Crystal & Space group & Case & Theory & Result & lab value \\
\hline
NiO & No. 166 & - & GGA-PBEsol & a-axis lattice constant 2.923 Å; unit-cell parameter c 7.091 Å; ρ 7.093 g cm⁻³; nearest-neighbor distance averaged over all atoms 2.060 Å & a = 4.18 Å (NaCl type, rhombohedrally distorted), density 6.79 g/cm³ (trigonal, 296 K, X-ray density) \\
Be3CS & P3m1 & - & PBE+D3(BJ) & a-axis lattice constant 3.123 Å; unit-cell parameter c 6.008 Å; ρ 2.328 g cm⁻³; nearest-neighbor distance averaged over all atoms 1.902 Å; distance from beryllium to the closest atom in its first coordination shell 1.858 Å; maximum first-shell bond length around beryllium 2.393 Å & - \\
CNNb$_2$ & No. 166 & - & GGA-PBEsol & a-axis lattice constant 3.128 Å; unit-cell parameter c 15.33 Å; ρ 8.122 g cm⁻³; nearest-neighbor distance averaged over all atoms 2.188 Å; distance from carbon to the closest atom in its first coordination shell 2.162 Å; maximum first-shell bond length around carbon 2.162 Å & - \\
MnCoNi2 & Pmmm & - & GGA-PBEsol & a-axis lattice constant 2.461 Å; b-axis lattice constant 3.505 Å; unit-cell parameter c 4.939 Å; ρ 9.013 g cm⁻³; nearest-neighbor distance averaged over all atoms 2.438 Å & - \\
ordered InP$_{0.8}$As$_{0.2}$ & No. 82 & at 4 GPa & GGA-PBE & a-axis lattice constant 9.285 Å; unit-cell parameter c 5.873 Å; ρ 5.069 g cm⁻³; nearest-neighbor distance averaged over all atoms 2.534 Å; distance from indium to the closest atom in its first coordination shell 2.526 Å; maximum first-shell bond length around indium 2.604 Å & - \\
ordered Zr$_{0.5}$Ti$_{0.5}$Si & No. 31 & -2.4% biaxial strain in the (001) plane & GGA-PBE & a-axis lattice constant 3.639 Å; b-axis lattice constant 6.608 Å; unit-cell parameter c 5.249 Å; ρ 5.138 g cm⁻³; nearest-neighbor distance averaged over all atoms 2.511 Å; distance from silicon to the closest atom in its first coordination shell 2.411 Å & - \\
Se$_4$TaW & No. 187 & +1% biaxial strain in the (0001) plane & PBE+D3(BJ) & a-axis lattice constant 3.397 Å; unit-cell parameter c 12.47 Å; ρ 9.073 g cm⁻³; nearest-neighbor distance averaged over all atoms 2.572 Å; distance from tantalum to the closest atom in its first coordination shell 2.588 Å; maximum first-shell bond length around tantalum 2.588 Å & unstrained W0.50Ta0.50Se2 (alloy, CdCl2 type, R-3m): density 8.999 g/cm³ (powder, X-ray density) \\
Cs$_2$MnO$_6$Se$_2$ & No. 166 & - & PBE+U & a-axis lattice constant 5.823 Å; unit-cell parameter c 21.39 Å & - \\
HfO$_8$TiZr$_2$ & No. 8 & - & GGA-PBE & a-axis lattice constant 11.20 Å; b-axis lattice constant 3.974 Å; unit-cell parameter c 7.913 Å; ρ 5.410 g cm⁻³; nearest-neighbor distance averaged over all atoms 2.017 Å; conventional-cell β 110.7 degrees & - \\
MoReS4 & P-6m2 & at 4 GPa & PBE+D3(BJ) & a-axis lattice constant 3.097 Å; unit-cell parameter c 11.57 Å; ρ 7.089 g cm⁻³; nearest-neighbor distance averaged over all atoms 2.388 Å; distance from rhenium to the closest atom in its first coordination shell 2.391 Å; maximum first-shell bond length around rhenium 2.391 Å & - \\
HfZr2SiO8 & I-4 & at 5 GPa & GGA-PBE & a-axis lattice constant 4.952 Å; unit-cell parameter c 10.41 Å; ρ 6.726 g cm⁻³; nearest-neighbor distance averaged over all atoms 1.885 Å; distance from silicon to the closest atom in its first coordination shell 1.672 Å; maximum first-shell bond length around silicon 1.672 Å & - \\
Cd$_3$GeIn$_2$O$_8$ & No. 8 & -0.5% biaxial strain in the (001) plane & GGA-PBEsol & a-axis lattice constant 18.00 Å; b-axis lattice constant 3.355 Å; unit-cell parameter c 6.277 Å; ρ 6.767 g cm⁻³; nearest-neighbor distance averaged over all atoms 2.036 Å; distance from oxygen to the closest atom in its first coordination shell 1.790 Å & - \\
C$_2$Ge$_2$Si$_3$Sn & No. 8 & - & r²SCAN & a-axis lattice constant 11.64 Å; b-axis lattice constant 3.621 Å; unit-cell parameter c 6.332 Å; ρ 4.693 g cm⁻³; nearest-neighbor distance averaged over all atoms 2.058 Å; conventional-cell β 99.17 degrees & - \\
Hf$_2$O$_8$SiSn & No. 119 & - & GGA-PBEsol & a-axis lattice constant 6.681 Å; unit-cell parameter c 6.361 Å; ρ 7.390 g cm⁻³; nearest-neighbor distance averaged over all atoms 1.839 Å & - \\
MgZnSe2 & R3m & - & GGA-PBEsol & a-axis lattice constant 4.082 Å; unit-cell parameter c 20.13 Å; ρ 4.247 g cm⁻³; nearest-neighbor distance averaged over all atoms 2.472 Å; distance from selenium to the closest atom in its first coordination shell 2.438 Å; maximum first-shell bond length around selenium 2.578 Å & - \\
CrN$_3$TiZr & No. 44 & +1% biaxial strain in the (001) plane & GGA-PBE & a-axis lattice constant 3.105 Å; b-axis lattice constant 4.440 Å; unit-cell parameter c 9.090 Å; ρ 6.177 g cm⁻³; nearest-neighbor distance averaged over all atoms 2.120 Å; distance from chromium to the closest atom in its first coordination shell 2.082 Å & - \\
Ba3ZrRu2O9 & P63/mmc & - & GGA-PBEsol & a-axis lattice constant 5.759 Å; unit-cell parameter c 14.24 Å; ρ 6.894 g cm⁻³; nearest-neighbor distance averaged over all atoms 2.166 Å; distance from oxygen to the closest atom in its first coordination shell 1.981 Å; maximum first-shell bond length around oxygen 2.075 Å & a = 5.783, c = 14.251 Å (diffraction) \\
CoLa$_2$Ni & No. 160 & at 4 GPa & GGA-PBE & a-axis lattice constant 3.978 Å; unit-cell parameter c 20.42 Å; ρ 7.040 g cm⁻³; nearest-neighbor distance averaged over all atoms 2.626 Å; distance from nickel to the closest atom in its first coordination shell 2.297 Å; maximum first-shell bond length around nickel 2.297 Å & - \\
ordered Al$_{0.75}$In$_{0.25}$N & No. 221 & at 6 GPa & DFT-LDA & a-axis lattice constant 4.191 Å; ρ 5.678 g cm⁻³; nearest-neighbor distance averaged over all atoms 2.096 Å; distance from aluminum to the closest atom in its first coordination shell 2.096 Å; maximum first-shell bond length around aluminum 2.096 Å; (V − V$_0$)/V$_0$ -2.282 % & - \\
ordered In0.5Ga0.25Al0.25N & Cm & +2% biaxial strain in the (001) plane & GGA-PBE & a-axis lattice constant 12.62 Å; b-axis lattice constant 3.428 Å; unit-cell parameter c 5.829 Å; ρ 5.749 g cm⁻³; nearest-neighbor distance averaged over all atoms 2.007 Å; distance from aluminum to the closest atom in its first coordination shell 1.888 Å & - \\
C$_3$Si$_5$ & No. 160 & at 2 GPa & GGA-PBEsol & a-axis lattice constant 2.714 Å; unit-cell parameter c 42.43 Å; ρ 3.247 g cm⁻³; nearest-neighbor distance averaged over all atoms 1.880 Å & - \\
BaO$_2$Zn & No. 152 & +0.75% biaxial strain in the (0001) plane & GGA-PBE & a-axis lattice constant 6.014 Å; unit-cell parameter c 6.775 Å; ρ 5.509 g cm⁻³; nearest-neighbor distance averaged over all atoms 2.143 Å; distance from zinc to the closest atom in its first coordination shell 1.957 Å; maximum first-shell bond length around zinc 2.067 Å & unstrained BaO2Zn (hexagonal, distorted low-quartz type, P3121): a = 5.927 Å \\
Sn2GeSi & R3m & - & DFT-LDA & a-axis lattice constant 4.216 Å; unit-cell parameter c 21.15 Å; ρ 5.173 g cm⁻³; nearest-neighbor distance averaged over all atoms 2.559 Å; distance from germanium to the closest atom in its first coordination shell 2.523 Å; maximum first-shell bond length around germanium 2.623 Å & - \\
LuMg$_8$Rb$_2$Sb$_8$Y & No. 12 & -1% biaxial strain in the (001) plane & GGA-PBEsol & a-axis lattice constant 15.07 Å; b-axis lattice constant 9.223 Å; unit-cell parameter c 11.04 Å; ρ 4.654 g cm⁻³; nearest-neighbor distance averaged over all atoms 2.897 Å; distance from magnesium to the closest atom in its first coordination shell 2.780 Å & - \\